Calculated properties

With Stillinger-Weber (force field), we obtain for ordered Hg0.5Zn0.5Te [P-4m2, No. 115] (-3% [001] uniaxial strain) an atomic volume of 30.6 Å3/atom.

With MACE-MPA-0 (machine-learned potential), we obtain for ordered Sn0.2Ge0.8Se [Cm, No. 8] (under biaxial strain of -3% in the (001) plane) an atomic volume of 24.5 Å3/atom.

Calculations on Pt3As2Se2 [I213] with MACE-MPA-0 (machine-learned potential) yield an atomic volume of 19.3 Å3/atom.

With PBEsol, we obtain for VTiTa2C4 [P2/m, No. 10] an atomic volume of 10.2 Å3/atom.

Calculations on Al2AsSb [F-43m] (-0.5% biaxial strain in the (001) plane) with PBEsol yield an atomic volume of 25.9 Å3/atom.

With PBE, we obtain for rhombohedral barium metatitanate (-1.5% [0001] uniaxial strain) an atomic volume of 13.4 Å3/atom. Measurements on unstrained BaTiO3 (R3m) find a volume of 12.84 Å³/atom (diffraction).

Calculations on Cd2HgS3 [I-4m2] (+2% biaxial strain in the (001) plane) with PBEsol yield an atomic volume of 25.2 Å3/atom.

Calculations on Cd4CuP3 [P-6m2, No. 187] (under an applied pressure of 1 GPa) with r2SCAN yield an atomic volume of 20.1 Å3/atom.